Calculations on ordered Mg0.5Cd0.5HfRe2Fe2 in P1 with DFT-PBEsol yield a V/N of 14.9 Å3/atom. Calculations on φ-AgIn2 with DFT-PBEsol yield a V/N of 21.7 Å3/atom. Experiment gives AgIn2 (I4/mcm) a volume of 22.17 Å³/atom (diffraction). Calculations on BiPbP12 in P-1 with DFT-PBEsol yield a V/N of 18.5 Å3/atom. With GFN1-xTB (tight binding), we obtain for AlGa3BAs5 in R3m a V/N of 21.7 Å3/atom. With MACE-MPA-0+D3(BJ) (machine-learned potential), we obtain for MgZnCl4 in C2/m a V/N of 21.5 Å3/atom. Calculations on ordered LiTa0.5Nb0.5O3 in R3 with PET-MAD-S 1.6 (machine-learned potential) yield a V/N of 10.5 Å3/atom. Calculations on Ga2Al3Sb5 in C2 with PET-MAD-S 1.6 (machine-learned potential) yield a V/N of 29.3 Å3/atom. Calculations on Sn3SbAs2 in Immm with PET-OMAD-S (machine-learned potential) yield a V/N of 24.9 Å3/atom. With DFT-PBEsol, we obtain for AlFe3Co2Ni2 in I4mm a V/N of 11.1 Å3/atom. Calculations on Ga2Te5 (digallium pentatelluride) in I4/m with DFT-PBE yield a V/N of 33.3 Å3/atom. Calculations on rock-salt PbSe in Fm-3m with DFT-PBEsol yield a V/N of 28.3 Å3/atom. Experimentally, it has a volume of 28.45 Å³/atom (120 K, diffraction). With MACE-MPA-0+D3(BJ) (machine-learned potential), we obtain for ordered K0.5Na0.5TaO3 in R3 a V/N of 14.2 Å3/atom. With MACE-MPA-0 (machine-learned potential), we obtain for MgZn2O3 in Immm a V/N of 10.0 Å3/atom. Calculations on ordered In0.4Ga0.2Al0.4N in Imm2 with PET-OMat-S (machine-learned potential) yield a V/N of 12.8 Å3/atom. With AM05, we obtain for B2 ruthenium aluminide in Pm-3m a V/N of 13.2 Å3/atom. In the lab, RuAl (Pm-3m) shows a volume of 13.39 Å³/atom (diffraction). Calculations on ordered Sn0.25Si0.5Ge0.25O2 in P2 with rigid-ion Morse (force field) (remark: doubtful: it relaxed to a cell whose proportions differ from the given one's by over 8%) yield a V/N of 9.8 Å3/atom. With DFT (r2SCAN), we obtain for ordered PdSi0.5Ge0.5 in Pmc21 a V/N of 15.5 Å3/atom. With DFT-PBE, we obtain for TiTaNbC3 in Imm2 a V/N of 10.9 Å3/atom. Calculations on alpha-quartz germania with PET-OMAD-S+D3(BJ) (machine-learned potential) yield a V/N of 13.1 Å3/atom. Measurements on it find a volume of 13.53 Å³/atom (diffraction). With CHGNet 0.3.0 (machine-learned potential), we obtain for rhombohedral antimony in R-3m a V/N of 30.6 Å3/atom. Experiment gives it a volume of 30.21 Å³/atom (299 K, diffraction). Calculations on NaLaHfSnO6 in I-4 with DFT (r2SCAN) yield a V/N of 13.0 Å3/atom. Calculations on Co2PtPd in Pmmm with SevenNet-0 (machine-learned potential) yield a V/N of 13.5 Å3/atom. With PET-OMat-S (machine-learned potential), we obtain for ScTaFe2 in Fm-3m a V/N of 14.4 Å3/atom. Calculations on wurtzite SiGe in P63mc with GFN1-xTB (tight binding) yield a V/N of 23.2 Å3/atom. Calculations on ordered Al0.4In0.2Ga0.4P in Imm2 with GFN1-xTB (tight binding) yield a V/N of 22.6 Å3/atom. Calculations on CuFeI4 in P2/m with rev-vdW-DF2 yield a V/N of 30.2 Å3/atom. With LAK, we obtain for wurtzite MgS in P63mc a V/N of 22.7 Å3/atom. In the lab, MgS (Fm-3m) shows a volume of 17.61 Å³/atom (diffraction). With DFT-PBE, we obtain for Ga3SbAs2 in P3m1 a V/N of 25.8 Å3/atom. With DFT (LDA), we obtain for β′-MgAg a V/N of 16.9 Å3/atom. Experimentally, it has a volume of 16.85 Å³/atom (diffraction). Calculations on Cs2TlInI4 in P2/m with PET-OMAD-S (machine-learned potential) yield a V/N of 47.0 Å3/atom. Calculations on ordered Al0.5In0.5GaO3 in R3 with MACE-MPA-0 (machine-learned potential) yield a V/N of 10.4 Å3/atom. Calculations on CdHfAs2O8 in I-4m2 with DFT-PBEsol yield a V/N of 12.2 Å3/atom.